DFT results

## La3Bi5O12 (P-1, no. 2)
r²SCAN+U results
average volume per atom: 17.9 Å^3/atom

## Ti3VC3N (R3m)
r2SCAN meta-GGA results
average volume per atom: 9.6 Å^3/atom

## KGaAl4O2N4 (I-4m2)
r²SCAN+rVV10 results
average volume per atom: 11.4 Å^3/atom

## K2PtTe2 (Immm, no. 71)
r2SCAN meta-GGA results
average volume per atom: 32.7 Å^3/atom

## ThTe2 (P-3m1)
r²SCAN+rVV10 results
average volume per atom: 40.0 Å^3/atom

## CsMoTcO7 (Pma2, no. 28)
r²SCAN+U+rVV10 results
average volume per atom: 19.1 Å^3/atom

## Ba3(O2)4 (Fmmm, no. 69)
r2SCAN meta-GGA results
average volume per atom: 16.7 Å^3/atom

## AgScTi2Te6 (P-31m)
r2SCAN meta-GGA results
average volume per atom: 27.9 Å^3/atom

## RbSc15O4 (P-6m2, no. 187)
r2SCAN meta-GGA results
average volume per atom: 20.7 Å^3/atom

## AgMg6GaSe8 (F-43m, no. 216)
r2SCAN meta-GGA results
average volume per atom: 26.2 Å^3/atom

## Cu3Ti2Ta2O12 (Pn-3, no. 201)
r²SCAN+U results
average volume per atom: 10.8 Å^3/atom

## ZrTaO4 (P21/c, no. 14)
r2SCAN meta-GGA results
average volume per atom: 12.3 Å^3/atom

## NbIn7Sb8 (F-43m)
r²SCAN+rVV10 results
average volume per atom: 34.4 Å^3/atom

## ordered Ba0.75Sr0.25O (Pm-3m, no. 221)
r2SCAN meta-GGA results
average volume per atom: 20.4 Å^3/atom

## AgMg26Se26I (F-43m, no. 216)
HSEsol results
average volume per atom: 26.2 Å^3/atom

## GaGeO3 (P-31m, no. 162)
r2SCAN meta-GGA results
average volume per atom: 12.4 Å^3/atom

## SrTa2O6 (Imma)
r2SCAN meta-GGA results
average volume per atom: 15.9 Å^3/atom
experiment: SrTa2O6 (Pnma): volume 13.12 Å³/atom (diffraction)

## La2Ir2In (P4/mbm, no. 127)
r2SCAN meta-GGA results
average volume per atom: 23.8 Å^3/atom

## ferric antimonate (FeSbO4) (P2/c, no. 13)
r²SCANh results
average volume per atom: 12.2 Å^3/atom

## Sr2Bi3O6 (Imm2, no. 44)
HSE06 hybrid DFT results
average volume per atom: 18.7 Å^3/atom

## Lu7GeNb7WO32 (P2, no. 3)
r2SCAN meta-GGA results
average volume per atom: 11.9 Å^3/atom

## Hf2N2Po (P63/mmc, no. 194)
r2SCAN meta-GGA results
average volume per atom: 17.0 Å^3/atom

## Co2PdTa4Se12 (C2/m, no. 12)
r²SCAN+rVV10 results
average volume per atom: 21.4 Å^3/atom

## Li2TaNbO4 (Pmma, no. 51)
r²SCAN+rVV10 results
average volume per atom: 9.4 Å^3/atom